Simulation summary

[PBEsol] BeZnPb2As4 (I-42m, tetragonal): mean density of states in a window of roughly ±0.2 eV centred on E_F = 0.085 states/eV per atom
[r2SCAN] Zn2AlNS2 (Cmc21, orthorhombic): volume per atom = 16.1 Å3/atom
[GW (G₀W₀@PBE)] MgZn3O4 (Cm, monoclinic): theoretical energy band gap = 2.72 eV; vs observed: Mg0.25Zn0.75O (alloy, wurtzite, P63mc): band gap = 3.8 eV (film, 300 K, optical absorption)
[r2SCAN] WMo2Al8 (C2/m, monoclinic): cell parameter a = 9.149 Å, b lattice parameter = 3.638 Å, cell parameter along the c axis = 10.02 Å, crystal density = 5.999 g/cc, mean NN distance = 2.620 Å, angle β between the conventional lattice vectors a and c = 101.0 °
[r2SCAN] BaSrRhGe (R3m), -1% biaxial strain in the (0001) plane: cell parameter a = 4.301 Å, cell parameter along the c axis = 25.95 Å, crystal density = 4.800 g/cc, mean NN distance = 2.873 Å, shortest Ge–neighbor distance in the first coordination shell = 2.484 Å, longest Ge bond length in the first coordination shell = 2.484 Å
[PET-OMat-S (machine-learned potential)] Pt6GaGe (I-42m, tetragonal), ε_biax = +1.6% in the (001) plane: volume per atom = 15.6 Å3/atom
[r2SCAN] FeAl (Pm-3m): ΔE_f = -0.14 eV/atom; vs observed: formation enthalpy = -51.04 kJ/mol (298 K)
[HSE06+D3(BJ)] Hg3GeO4 (P1), -0.75% biaxial strain in the (100) plane: theoretical energy band gap = 2.71 eV
[PBEsol] FePtNi4 (Cmmm, orthorhombic), ε_biax = +3% in the (100) plane: mean density of states in a window of roughly ±0.2 eV centred on E_F = 1.066 states/eV per atom, spin polarization ratio near the Fermi energy = -64.92 %, highest spin moment of any atom = 2.906 Bohr magnetons, ΔE vs. the undeformed cell = 15.81 meV/atom, ⟨σ_∥⟩ (tension positive) = 6.880 GPa
[r2SCAN] In3GaAl3P7 (R3m, rhombohedral), ε_biax = -1% in the (0001) plane: m_e* = 0.36 m_0
[HSE12] TiNi4Al5 (P4/mmm, tetragonal), ε_biax = +1% in the (001) plane: theoretical energy band gap = 0.00 eV
[r2SCAN] Li2InGaSSe3 (P1, triclinic): ΔE_f = -1.09 eV/atom
[r2SCAN] CuAuAgIn (Pmm2, orthorhombic): power reflection coefficient at 589 nm = 74.97 %, extinction coefficient at 589 nm = 3.349, refractive index at 193 nm = 1.109, extinction coefficient at 193 nm = 1.504
[r2SCAN] WMnFeAl (F-43m, cubic) (remark: without LO-TO splitting): highest phonon wavenumber at q = 0 (without LO–TO splitting) = 364 1/cm
[PET-MAD-S 1.6+D3(BJ) (machine-learned potential)] Sn4Se5S3 (Pm, monoclinic): volume per atom = 25.0 Å3/atom
[rVV10] CH7P7S4 (Pc, monoclinic): direction-averaged hole mass m_h (harmonic mean) = 3.554 m_0, G_H = 3.84 GPa, Hill-averaged Young's modulus = 10.55 GPa, Voigt-Reuss-Hill Poisson ratio ν_VRH = 0.371